Simulation summary

formula; space group; system; theory; remark; result; experiment
NbAs; I41md; on the lattice of NbP; SevenNet-0 (machine-learned potential); -; bulk modulus B 222 GPa; NbAs (tetragonal, I41md): bulk modulus 180 GPa (high-pressure XRD)
tetragonal CCo₄NNi₄; P4/mmm; -; MACE-MPA-0 (machine-learned potential); -; elastic tensor component C44 57.57 GPa; -
Pa3Sb4; I-43d; +0.5% uniaxial strain along [110]; r2SCAN meta-GGA; -; "density of electronic states g(E) within roughly 0.4 eV on either side of the Fermi level 2.242 states/eV per atom; energy relative to the unstrained structure 0.257 meV per atom; σ_uniaxial (tensile > 0) 0.546 GPa"; -
galena (lead sulphide); -; +1.5% biaxial strain in (001), no Poisson relaxation; GGA-PBE; -; calculated band gap 0.58 eV; unstrained PbS (NaCl type, Fm-3m): band gap 0.42 eV
Al7N2P3As2; Imm2; +3% uniaxial strain along [001]; GGA-PBEsol; -; cell volume per atom 17.7 Å³ per atom; -
orthorhombic Al₂CsGe₂La; Pmm2; +1.2% (001) biaxial strain; SevenNet-0 (machine-learned potential); -; "energy relative to the unstrained structure 1.466 meV per atom; direction-averaged in-plane stress σ_ip (positive for tension) 0.699 GPa"; -
YAl3O6; R3; -; GGA-PBE; -; ΔH_f -3.05 eV per atom; -
layered Li₂MnO₃; -; -; RPBE; not the ground state; net magnetization 0.50 μB per atom; -
In₂SSe; -; 2D sheet; GGA-PBEsol; -; calculated band gap 1.77 eV; -
hexagonal Co₂Rh; P6̄m2; +2% strain applied along the [0001] axis; GGA-PBE; -; net magnetization 1.38 μB per atom; -
antiperovskite CMgNi₃; -; -; GGA-PBE; -; ΔH_f -0.16 eV per atom; -
trigonal AlGa₅N₆; P3m1; -; GFN1-xTB (tight binding); -; "elastic tensor component C44 41.93 GPa; Voigt-Reuss-Hill Poisson ratio ν_VRH 0.273; empirically predicted hardness H_V 7.855 GPa; longitudinal sound speed in the polycrystalline material 5.808 km s⁻¹; aggregate shear-wave velocity V_S 3.243 km s⁻¹; Debye temperature (elastic) 458.8 K"; -
orthorhombic Ir₃O₈Ru; Cmmm; -; PET-OMat-S (machine-learned potential); -; bulk modulus B 267 GPa; -
monoclinic FeMn₂O₈Ta₂; C2/c; -; PBE+U; -; net magnetization 0.00 μB per atom; -
monoclinic O₇ScSi₂Y; C2; +1.6% (100) biaxial strain; GGA-PBEsol; -; "energy relative to the unstrained structure 3.609 meV per atom; direction-averaged in-plane stress σ_ip (positive for tension) 3.132 GPa"; -
orthorhombic Si₂TiZr; Pmn2₁; at p = 7.5 GPa; GGA-PBE; -; density of electronic states g(E) within roughly 0.2 eV on either side of the Fermi level 0.293 states/eV per atom; -